Computed values

r2SCAN gives Sc3GaN4 in P21/m a density of 4.925 g/cm³, a mean distance to the nearest neighbour of 2.195 Å, a lattice constant a of 5.452 Å, a lattice constant b of 3.143 Å, a lattice constant c of 10.38 Å and a β of the conventional cell of 98.99 °. PBEsol gives orthorhombic CdCu3S4 in #38 a volume of 19.3 Å³ per atom. MACE-MPA-0+D3(BJ) (machine-learned potential) gives cubic HfNiGe in #216 (biaxially strained by -1% in the (001) plane) an energy relative to the unstrained cell of 2.758 meV/atom and a mean in-plane stress, positive in tension of -2.754 GPa. GW (G0W0@PBEsol) gives hexagonal Li3P a theoretical band gap of 1.47 eV. PET-OMat-S (machine-learned potential) predicts that SnSi3O8 in Cmmm (-0.8% uniaxial strain along [001]) has an energy relative to the unstrained cell of 0.857 meV/atom and a uniaxial stress, positive in tension of -3.797 GPa. PET-OMat-S (machine-learned potential) predicts that rhombohedral ordered Cd0.5Zn0.5Te in #160 (biaxially strained by -2% in the (0001) plane) (remark: without LO-TO splitting) has a top optical phonon of 168 cm⁻¹. rev-vdW-DF2 predicts that WC-type TaN has a density of states within about 0.2 eV of the Fermi level of 0.030 states/eV per atom. PBEsol predicts that tetragonal PbCdTe2 in #123 has a density of 7.882 g/cm³ and a mean distance to the nearest neighbour of 3.111 Å. HSE06@PBE predicts that K2GeF6 in P-3m1 (-1% uniaxial strain along [0001]) has a theoretical smallest direct gap of 8.477 eV. LDA predicts that hexagonal ordered In0.5Ga0.5S in #187 has a mean electron mass of 0.15 electron masses. MACE-MPA-0 (machine-learned potential) gives Pt3Cd3In2 in Pmm2 (-1.5% uniaxial strain along [010]) a volume of 18.8 Å³ per atom. LDA gives orthorhombic Sr2BiTaO6 in #25 (lattice fixed to that of Ca2BiTaO6) (remark: doubtful) a hole mass (harmonic mean over directions) of 1.139 m_e. PBE gives monoclinic ordered Ge1.5Si1.5N4 in #6 a volume of 11.6 Å³ per atom. mBJ gives Mg4Hf2SnSiN8 in P1 a mean electron mass of 0.46 electron masses. PBE gives orthorhombic ZrTaSi4 in #22 (remark: doubtful: it includes the strain energy of another functional's geometry) an energy of formation of -0.51 eV per atom. PBE predicts that monoclinic ordered CoNiGe0.5Si1.5 in #6 has a density of states within about 0.2 eV of the Fermi level of 0.347 states/eV per atom. PBEsol gives δ-NbNi3 (biaxially strained by +1.5% in the (001) plane) a longest distance from Ni to its first shell of neighbours of 2.639 Å and a strain normal to the (001) plane of -1.289 %. MACE-MPA-0 (machine-learned potential) predicts that monoclinic NaTaS3 in #12 (P = 2 GPa) has an enthalpy relative to the R3m structure of -147.1 meV/atom. GFN1-xTB (tight binding) predicts that rhombohedral GaP in #166 has a volume of 23.6 Å³ per atom. When GaP (F-43m) is measured, the volume is 20.24 Å³/atom (diffraction). PBEsol gives γ-PtBi2 (biaxially strained by -1.5% in the (0001) plane) (remark: doubtful) an energy relative to the unstrained cell of 4.299 meV/atom. PBEsol predicts that orthorhombic InLiTe in #62 has a volume of 25.8 Å³ per atom. PBEsol gives ScGaInAlO6 in Cm (-0.8% uniaxial strain along [010]) a volume of 11.8 Å³ per atom. WC predicts that rhombohedral ordered TlCl0.5Br0.5 in #166 has an elastic constant C33 of 27.86 GPa, an elastic constant C44 of 16.92 GPa, a Poisson's ratio (Hill average) of 0.349, a longitudinal speed of sound in a polycrystal of 2.327 km/s, a transverse speed of sound in a polycrystal of 1.120 km/s and an elastic Debye temperature of 116.2 K. PBE predicts that monoclinic Mg5ZnO6 in #12 (biaxially strained by -1% in the (001) plane) has a longest distance from Zn to its first shell of neighbours of 2.157 Å and a strain normal to the (001) plane of 0.486 %. rSCAN predicts that tetragonal Ga2NAs in #115 has a theoretical band gap of 0.00 eV. r2SCAN predicts that monoclinic GeZrO4 in #11 has a theoretical band gap of 4.23 eV. SevenNet-l3i5 (machine-learned potential) predicts that WMoO6 in P4/nmm (-1% biaxial strain in the (001) plane) has an energy relative to the unstrained cell of 3.381 meV/atom and a mean in-plane stress, positive in tension of -3.648 GPa. r2SCAN gives hexagonal Rh5B4 in #194 (uniaxial [11-20] strain of -1.5%, laterally clamped) a mean distance to the nearest neighbour of 2.109 Å, a shortest distance from Rh to its first shell of neighbours of 2.057 Å and a longest distance from Rh to its first shell of neighbours of 2.295 Å. GFN1-xTB (tight binding) gives tetragonal ordered In0.5Al0.5P in #115 (uniaxial [001] strain of -3%, laterally clamped) an energy relative to the unstrained cell of 6.160 meV/atom and a uniaxial stress, positive in tension of -2.792 GPa. LDA predicts that face-centered cubic Pd (P = 20 GPa) has a volume of 13.2 Å³ per atom. Experiment gives Pd (Fm-3m) at ambient pressure a volume of 14.71 Å³/atom (diffraction). r2SCAN predicts that Ba3ZrTi2O9 in Cmm2 (+1.6% biaxial strain in the (100) plane, other dimensions held) has a mean electron mass of 0.72 electron masses. LDA gives tetragonal MnCo2Pd in #99 (remark: doubtful: it relaxed to a cell whose proportions differ from the given one's by over 8%) an energy of formation of 0.11 eV per atom.